crystal, symmetry, case, method, remark, result, lab value
PbReO4Cl, Pmn21, -, r2SCAN+rVV10, -, cell volume per atom 16.6 Å³ per atom, "volume 17.10 Å³/atom (173 K, diffraction)"
B₄CaMgO₈, C2, -, HSE06, -, calculated band gap E_g 6.97 eV, -
CoMgRuSb, F-43m, -, r²SCAN, -, cell volume per atom 14.8 Å³ per atom, -
Fe₅Li₄O₂₀Rb₁₀, Cmc2₁, -, r2SCAN+U, the magnetic order is undecided, J_s 0.18 T; E(lowest non-FM order) − E(FM) 0.0 meV per magnetic atom, -
Ba₂BiNbO₆, R3, -, PBE, -, calculated band gap E_g 2.34 eV, "Ba2BiNbO6 (double perovskite, R-3): band gap 2.8 eV (film, 300 K, UV-vis-NIR absorption)"
Br₅ClPdTl₂, Cm, -, r2SCAN+rVV10, -, cell volume per atom 28.5 Å³ per atom, -
C₂Ca, Pa-3, -, PBE, -, ΔH_f 0.07 eV per atom, C2Ca (α): formation enthalpy -62.8 kJ/mol (298 K)
LaIrSbH2, P63/mmc, -, r²SCAN, -, cell volume per atom 15.7 Å³ per atom, -
K2MoCl6, Fm-3m, -, r2SCAN+U, -, ρ 2.64 g/cm^3; energy above the convex hull of competing phases -38 meV per atom, -
BiCsO₇Ta₂, Pmm2, -, r²SCAN, -, ΔH_f -2.60 eV per atom, -
FeK₂O₃, P2₁/c, -, r2SCAN+U, -, ΔH_f -1.61 eV per atom, -
Cl₆KMo, P2₁/m, -, r2SCAN+U+rVV10, -, ΔH_f -1.25 eV per atom, -
B₃Si, Cmmm, -, r²SCAN, -, ρ 2.48 g/cm^3; atomization energy per atom 5.79 eV per atom; density of states at the Fermi level 0.037 per eV per atom, B3Si (phase not stated): density 2.52 g/cm³ (orthorhombic)
AuInZr, F-43m, -, PBE, -, ρ 9.71 g/cm^3; atomization energy per atom 4.34 eV per atom, -
CoINaO₆, P312, -, r2SCAN+U, -, cell volume per atom 12.2 Å³ per atom, -
F₉MnScZr, P3m1, -, PBEsol, -, ρ 2.94 g/cm^3, -
As₂NiSrV, P4/nmm, -, "the learned potential PET-OMATPES, at its own relaxed structure and not DFT's", -, average atomic volume at the MLIP-relaxed geometry 19.31 Å³ per atom; ΔE_f (MLIP-only relaxation) -0.764 eV per atom; energy above the hull after geometry optimization with a machine-learning force field alone 36 meV per atom, -
B₂NiTa, Pnma, -, r²SCAN, -, ρ 11.40 g/cm^3; energy above the convex hull of competing phases 19 meV per atom; atomization energy per atom 6.90 eV per atom; density of states at the Fermi level 0.37 per eV per atom, B2NiTa (phase not stated): density 10.1 g/cm³
CeFe2B6, Immm, -, r²SCAN, -, total magnetic moment per atom 0.37 μB per atom, -
Au₃Cs₃Sb₂, R-3m, -, r²SCAN, -, calculated band gap E_g 1.53 eV, -
cubic Laves phase LaNi₂, -, -, PBE, -, total magnetic moment per atom 0.00 μB per atom, -
LaO₃Pm, Cm, -, HSE06, 4f levels left out, calculated smallest direct gap 5.18 eV, -
BeFe₂O₄, Fd-3m, -, r²SCAN, -, modulus of elasticity in shear 109 GPa; E 275 GPa, -
NiTe3, P-3m1, no spin, r²SCAN, -, ρ 7.41 g/cm^3; atomization energy per atom 2.81 eV per atom; density of states at the Fermi level 0.638 per eV per atom, -
PZr₂, Pnma, -, r²SCAN, -, cell volume per atom 18.8 Å³ per atom, -
AlMg₂Ni₃, R-3m, -, r²SCAN, -, ρ 5.14 g/cm^3; atomization energy per atom 3.83 eV per atom; density of states at the Fermi level 0.35 per eV per atom, -
BaPt₂Rb₂Te₄, Immm, -, r2SCAN+rVV10, -, ρ 6.75 g/cm^3; energy above the convex hull of competing phases 123 meV per atom; atomization energy per atom 3.86 eV per atom, -
CsF₆FeNi, P-4m2, -, r2SCAN+U, -, maximum local magnetic moment 4.02 Bohr magnetons; J_s 0.00 T; E(lowest non-FM order) − E(FM) -43 meV per magnetic atom, -
CaGeLi₂, Fm-3m, -, PBE, -, cell volume per atom 18.2 Å³ per atom, -
K2OsTaO6, P4/mmm, -, r²SCAN, -, maximum local magnetic moment 1.02 Bohr magnetons; J_s 0.00 T; E(lowest non-FM order) − E(FM) -232 meV per magnetic atom, -
Cu₄S₄Si, I-42m, -, HSE06, -, total magnetic moment per atom 0.00 μB per atom, -
B₂Co₅Zr₃, P4/mbm, -, r²SCAN, -, ρ 7.84 g/cm^3; atomization energy per atom 5.72 eV per atom; density of states at the Fermi level 0.386 per eV per atom, -